Computed values

1. NiCuSn [I4/mmm]: DFT-PBEsol electronic density of states near the Fermi level (within about 0.2 eV) 0.416 states/eV per atom
2. Zn5AuCu2 [I4/mmm]: DFT-PBEsol (remark: doubtful) basal-plane ρe-ph at 300 K 5.320 uOhm cm, electron-phonon coupling parameter 0.335, conduction-electron mean free path at 300 K 17.02 nm
3. NiGa2S4 [C2/m], uniaxial strain ∥ [010]: -4.5%: PBE0 calculated energy band gap 2.4 eV [measured: unstrained NiGa2S4 (trigonal layered, P-3m1): optical gap = 1.5 eV (single crystal, reflectance with Kramers-Kronig analysis)]
4. SnPb2SiO8 [C2/m]: DFT-r2SCAN calculated energy band gap 0.3 eV